Simulation summary

[r²SCAN+D3(BJ)] C4H7I2NS2 (space group #9), at 5 GPa (remark: doubtful): mean electron effective mass = 5.29 m_e
[DFT-PBEsol] SnCd4SeTe4 (space group I4/mmm), on the lattice of SnGe4SeTe4: density of states within about 0.2 eV of the Fermi level = 0.261 states/eV per atom
[N12-SX] CuAl2-type dichromium boride: density of states within about 0.2 eV of the Fermi level = 0.373 states/eV per atom
[DFT-HSE06] Cs-Sr-Bi compound CsSrBi (space group #129), at 1 GPa: lattice constant a = 5.678 Å, lattice constant c = 8.879 Å, density = 4.983 g/cm³, mean distance to the nearest neighbour = 3.511 Å, shortest distance from Bi to its first shell of neighbours = 3.361 Å, longest distance from Bi to its first shell of neighbours = 3.361 Å
[MS0] lead indium niobate (space group #225): volume = 14 Å³/atom
[DFT-r2SCAN] MgScAlTe4 (magnesium scandium aluminum telluride) (space group #82), -0.5% uniaxial strain along [110]: volume = 35 Å³/atom
[HSE12s] vanadium monotelluride (space group #63): computed band gap = 0.6 eV
[DFT-r2SCAN] hafnium oxide (space group #29): elastic Debye temperature = 507.7 K; vs observed: HfO2 (P21/c): Debye temperature 484 K (polycrystal, from elastic constants, from sonic-resonance elastic moduli)
[DFT-PBEsol] TiIrSi (titanium iridium silicide) (space group #62), at 5 GPa: density of states within about 0.4 eV of the Fermi level = 0.629 states/eV per atom
[TASK] delafossite ScCuO2 (space group #166), +4.5% biaxial strain in the (11-20) plane, other dimensions held: mean electron effective mass = 0.74 m_e
[DFT-r2SCAN] SrCd2Au2Al2 (space group R-3m): formation energy = -0.4 eV/atom
[PET-OMat-S (machine-learned potential)] Rh-Ni compound Rh3Ni4 (space group #12): shear modulus (Hill average) = 94.58 GPa, Young's modulus (Hill average) = 244.8 GPa, Poisson's ratio (Hill average) = 0.294, longitudinal speed of sound in a polycrystal = 5.560 km/s, transverse speed of sound in a polycrystal = 3.002 km/s, elastic Debye temperature = 432.4 K
[GLLB-SC] GeSb4S7 (space group #164), +1.5% biaxial strain in the (0001) plane (remark: doubtful): hole mass (harmonic mean over directions) = 0.446 m_e
[rev-vdW-DF2] GeBi2Sb2Te7 (space group P3m1): formation energy = -0.2 eV/atom
[r²SCAN0] K2SeCl2Br4 (space group I4/m): computed smallest direct gap = 3.813 eV
[r²SCAN+rVV10] PdIn2SnO6 (palladium indium tin oxide) (space group #146) (remark: doubtful: it includes the strain energy of another functional's geometry): formation energy = -1.4 eV/atom
[evGW@r²SCAN] germane (space group #19): computed band gap = 10.2 eV
[DFT-PBEsol] keatite (silica), -3% uniaxial strain along [110] (remark: doubtful): hole mass (harmonic mean over directions) = 2.803 m_e
[DFT-r2SCAN] Y2Zn17 (space group R-3m), +2.4% biaxial strain in the (0001) plane: volume = 16 Å³/atom; vs observed: unstrained Y2Zn17 (R-3m): volume 16.07 Å³/atom (diffraction)
[LDA+SOC] Cs2LiCrH6 (space group P-3m1), spins alternating (0001) planes: largest spin moment on one atom = 2.895 μB, largest orbital moment on one atom, in size = 0.023 μB
[DFT-r2SCAN] Cr6N (chromium nitride) (space group #162): density of states within about 0.2 eV of the Fermi level = 1.050 states/eV per atom
[DFT-PBEsol] Co-Ga compound Co3Ga (space group #225): bulk modulus = 213 GPa
[r²SCAN+rVV10] Mn-Co-Zn compound Mn5CoZn4 (space group #123): density of states within about 0.2 eV of the Fermi level = 0.439 states/eV per atom, spin polarisation near the Fermi level = -27.40 %, largest spin moment on one atom = 3.889 μB
[BEEF-vdW] La-Au-In-Ga compound LaAuInGa2 (space group #44): volume = 23 Å³/atom